Simulation summary

When LiTiIrSn in F-43m is calculated with hybrid DFT (HSE06) (remark: without LO-TO splitting), the highest phonon wavenumber at q = 0 (without LO–TO splitting) is 414 cm-1.

We ran DFT-PBEsol on LiNaBi2Ti4O12 in Amm2 (remark: doubtful: it relaxed to a cell whose proportions differ from the given one's by over 8%) and found that its reciprocal of the direction-averaged inverse hole effective mass is 1.305 m_e.

We ran DFT (LDA) on a two-dimensional crystal of Ge2SeTe (under an in-plane biaxial strain of -1.5%) and found that its energy relative to the unstrained structure is 4.371 meV per atom and its average in-plane stress σ_2D (+ tensile, − compressive) is -1.125 N/m.

We ran DFT-PBEsol on Cd5MgSe4Te2 in P3m1 (+1.6% uniaxial strain along [11-20]) and found that its atomic volume is 29.9 Å^3/atom.

We ran DFT-PBEsol on HfRh4Cu2Si in P4/mmm and found that its E_f is -0.60 eV/atom.

When CdFe3N4 in Pc is calculated with DFT-PBEsol (remark: doubtful), the angle between the a and c axes of the conventional cell is 109.2 ° and the ⟨d_NN⟩ (Cd site, 4-fold coordination) is 2.186 Å.

We ran DFT (r2SCAN) on K4NaLiB2P4 in Cm and found that its d_min(B–first shell) is 1.765 Å and its maximum distance from B to its first-shell neighbors is 1.769 Å.

We ran PET-OMat-S (machine-learned potential) on Nb2Cu3 in P4/nmm and found that its atomic volume is 14.5 Å^3/atom.

We ran DFT (r2SCAN) on Sc3SbIn2F14 in Imm2 (at a pressure of 15 GPa) and found that its maximum distance from F to its first-shell neighbors is 2.496 Å and its volume change is -13.50 %.

When LiMgPtSb in F-43m is calculated with DFT (r2SCAN), the atomic volume is 17.0 Å^3/atom.

When MoZrSeTe3 in P3m1 is calculated with SOGGA, the density of states within about 0.4 eV of the Fermi energy is 0.383 states/eV per atom.

When ScAgSe2 in P3m1 (same cell size and shape as ScAgS2) is calculated with hybrid DFT (HSE06), the calculated VBM–CBM gap is 1.71 eV.

We ran DFT (r2SCAN) on AuAgBr5 in C2/m and found that its calculated VBM–CBM gap is 0.00 eV.

When Ti3Co2Cu3 in P-62m is calculated with DFT (r2SCAN), the E_f is -0.17 eV/atom.

When Ta2NiMo6 in C2/m is calculated with DFT-PBEsol, the calculated VBM–CBM gap is 0.00 eV.

When Co3Pd5 in P4/mmm ((001) biaxial strain, ε = -1.5%) is calculated with DFT (LDA), the calculated VBM–CBM gap is 0.00 eV.

We ran optB88-vdW on NbOs3 in Pm-3m and found that its ν (Hill average) is 0.282, its longitudinal sound speed in the polycrystalline material is 5.515 km/s, its transverse sound velocity v_t of the polycrystalline aggregate is 3.037 km/s and its Debye temperature Θ_D from the average sound velocity is 407.6 K.

We ran r2SCAN+D3(BJ) on C10H4Cl5NO2S in P-1 (-3% uniaxial strain along [001], other dimensions held) (remark: doubtful) and found that its reciprocal of the direction-averaged inverse hole effective mass is 3.504 m_e.

We ran SevenNet-l3i5 (machine-learned potential) on dicobalt carbide (Co2C) in Pbcn and found that its atomic volume is 9.2 Å^3/atom. In the lab, Co2C (Pnnm) shows a volume of 9.38 Å³/atom (diffraction).

When RuGe4 in P3_121 is calculated with DFT (LDA) (remark: doubtful: it includes the strain energy of another functional's geometry), the E_f is -0.12 eV/atom.

We ran PET-MAD-S 1.6 (machine-learned potential) on Pd8Ge in I4/mmm and found that its C44 is 55.91 GPa, its ν (Hill average) is 0.416, its longitudinal sound speed in the polycrystalline material is 4.182 km/s, its transverse sound velocity v_t of the polycrystalline aggregate is 1.584 km/s and its Debye temperature Θ_D from the average sound velocity is 217.9 K.

We ran rVV10 on C34H44 in P-1 (at 0.5 GPa) (remark: doubtful: the cell isn't fully relaxed) and found that its reciprocal of the direction-averaged inverse hole effective mass is 6.649 m_e.

When lanthanum ferrite (LaFeO3) in R-3c (parallel (FM) spin order) is calculated with DFT (r2SCAN), the density of states within about 0.4 eV of the Fermi energy is 0.188 states/eV per atom, the spin polarization around the Fermi energy is -29.80 % and the highest spin moment of any atom is 3.910 μB. As measured, LaFeO3 (orthorhombic perovskite, Pnma) has an ordered moment of 4.6 μB (for Fe).

We ran DFT-PBEsol on Cu3SbSe4 in Amm2 and found that its atomic volume is 21.2 Å^3/atom. Experiment gives Cu3SbSe4 (I-42m) a volume of 22.59 Å³/atom (diffraction).